Heusler GaMnCo<sub>2</sub> (Fm-3m)
functional: PBE
lattice constant a: 5.711 Å
density: 8.650 g/cm³
mean distance to the nearest neighbour: 2.473 Å
shortest distance between two atoms: 2.473 Å
measured: a = 5.77 Å (L21 full Heusler, 300 K, powder XRD)

SeO<sub>2</sub> (Pmc2<sub>1</sub>)
functional: PBE+D3(BJ)
lattice constant a: 5.154 Å
lattice constant b: 4.552 Å
lattice constant c: 7.542 Å

α-quartz GeO<sub>2</sub>
functional: PBEsol
lattice constant a: 4.990 Å
lattice constant c: 5.692 Å
measured: a = 4.987, c = 5.652 Å (alpha-quartz type, 300 K, diffraction)

Ti<sub>8</sub>Si<sub>7</sub>Ge (C2/m), point defect Ga<sub>Si</sub> (site 3 of 4), site fraction 1/14
functional: PBEsol
lattice constant a: 8.295 Å
lattice constant b: 7.270 Å
lattice constant c: 8.670 Å
mean distance from the doped site to its 12 nearest neighbours: 2.744 Å
change in volume per atom: 0.470 %

Co<sub>2</sub>B (I4/mcm), point defect Pd<sub>Co</sub>, doped with 25% palladium
functional: PBEsol
lattice constant a: 5.063 Å
lattice constant c: 4.330 Å
mean distance from the doped site to its 15 nearest neighbours: 2.518 Å
change in volume per atom: 10.17 %

ThCr2Si2-type Pd<sub>2</sub>BaAs<sub>2</sub>
functional: PBE
lattice constant a: 4.530 Å
lattice constant c: 10.67 Å
density: 7.588 g/cm³
mean distance to the nearest neighbour: 2.773 Å
shortest distance between two atoms: 2.592 Å
measured: a = 4.489, c = 10.322 Å (ThCr2Si2-type tetragonal, single crystal, 300 K, powder X-ray diffraction)

α-cristobalite SiO2 (P41212), B substituting for Si, 1 in 8
functional: PBEsol
lattice constant a: 4.935 Å
lattice constant c: 6.783 Å
mean distance from the doped site to its 4 nearest neighbours: 1.456 Å

InGaNAs (P3m1), S substituting for As, 25% S
functional: PBE
lattice constant a: 3.751 Å
lattice constant c: 6.482 Å
mean distance from the doped site to its 4 nearest neighbours: 2.542 Å
change in volume per atom: -0.024 %

GaIn<sub>4</sub>P<sub>3</sub>Sb<sub>2</sub> (R3m)
functional: PBEsol
lattice constant a: 4.271 Å
lattice constant c: 52.88 Å
density: 5.162 g/cm³
mean distance to the nearest neighbour: 2.576 Å
shortest distance between two atoms: 2.533 Å

Hf<sub>4</sub>C<sub>3</sub>N (Pm-3m), point defect O<sub>C</sub>, site fraction 1/12
functional: PBE
lattice constant a: 4.615 Å
mean distance from the doped site to its 6 nearest neighbours: 2.376 Å
change in volume per atom: -0.248 %

trigonal Te, +1.6% biaxial strain in the (0001) plane
functional: rev-vdW-DF2
lattice constant a: 4.464 Å
lattice constant c: 5.935 Å
measured: unstrained Te (hexagonal (A8), P3121): a = 4.457, c = 5.929 Å (293 K)

Co<sub>4</sub>GeSi<sub>3</sub> (R3)
functional: PBE
lattice constant a: 6.335 Å
lattice constant c: 7.818 Å

Zn<sub>5</sub>Se<sub>3</sub>Te<sub>2</sub> (Imm2)
functional: PBEsol
lattice constant a: 4.115 Å
lattice constant b: 20.59 Å
lattice constant c: 5.788 Å
density: 5.548 g/cm³
mean distance to the nearest neighbour: 2.475 Å
shortest distance between two atoms: 2.436 Å

Ga<sub>2</sub>InBP<sub>4</sub> (P3m1)
functional: PBE
lattice constant a: 3.789 Å
lattice constant c: 12.74 Å

Sb4SeTe5 (P2/m), Cl substituting for Se, 1 in 4
functional: r2SCAN+D3(BJ)
lattice constant a: 7.334 Å
lattice constant b: 4.270 Å
lattice constant c: 10.54 Å
mean distance from the doped site to its 6 nearest neighbours: 3.163 Å
change in volume per atom: 0.396 %

SnZnO<sub>3</sub> (P-1), point defect Ta<sub>Sn</sub>, site fraction 1/6
functional: PBE
lattice constant a: 3.288 Å
lattice constant b: 6.200 Å
lattice constant c: 6.752 Å
mean distance from the doped site to its 6 nearest neighbours: 2.056 Å
change in volume per atom: 1.053 %

GeBi2Te4, Br substituting for Te (3-fold site) in a sheet, 1 in 16
functional: PBE
lattice constant a: 4.394 Å
height between the outermost atoms: 10.97 Å
mean distance from the doped site to its 3 nearest neighbours: 3.111 Å
change in area per atom: 1.396 %

3R graphite (C), point defect B<sub>C</sub>, doped with 12.5% boron
functional: rev-vdW-DF2
lattice constant a: 2.520 Å
lattice constant c: 9.559 Å
mean distance from the doped site to its 3 nearest neighbours: 1.498 Å
change in volume per atom: 0.939 %

Ti<sub>3</sub>WSi<sub>2</sub>Ge<sub>2</sub> (Pm), point defect As<sub>Si</sub> (next to 6 Si, 5 Ti and 1 W), site fraction 1/8
functional: r2SCAN
lattice constant a: 4.952 Å
lattice constant b: 3.075 Å
lattice constant c: 8.103 Å
mean distance from the doped site to its 12 nearest neighbours: 2.849 Å
change in volume per atom: 0.644 %

TaTiSi<sub>4</sub> (F222)
functional: PBEsol
lattice constant a: 4.771 Å
lattice constant b: 8.237 Å
lattice constant c: 8.577 Å
density: 6.723 g/cm³
mean distance to the nearest neighbour: 2.532 Å
shortest distance between two atoms: 2.515 Å

Ge<sub>3</sub>N<sub>4</sub> (I-43d)
functional: PBEsol
lattice constant a: 6.808 Å
density: 5.767 g/cm³
mean distance to the nearest neighbour: 1.848 Å
mean distance from Ge to its 4 nearest neighbours: 1.848 Å
measured: Ge3N4 (phase not stated): density = 5.2 g/cm³

HfSiC<sub>2</sub> (R3m), point defect Ta<sub>Hf</sub>, site fraction 1/7
functional: r2SCAN
lattice constant a: 3.286 Å
lattice constant c: 16.66 Å
mean distance from the doped site to its 4 nearest neighbours: 2.047 Å
change in volume per atom: -0.900 %

CaF2 (Fm-3m)
functional: PBE
lattice constant a: 5.511 Å
density: 3.098 g/cm³
mean distance to the nearest neighbour: 2.386 Å
mean distance from Ca to its 8 nearest neighbours: 2.386 Å
measured: a = 5.46 Å (cubic), density = 3.18 g/cm³ (natural)

Mg3Ag2Te4 (P-43m)
functional: PBEsol
lattice constant a: 6.479 Å